DFT results

Formula  Space group  Case  Method  Result  measured
VMnC2 (11-20) surface  P-6m2, hexagonal  8.0 Å thick film  PET-OMat-S (machine-learned potential)  specific surface energy 3.06 J m-2  -
orthorhombic MnP  -  -  PBE  atomic volume 12.0 Å^3/atom  volume 12.34 Å³/atom (diffraction)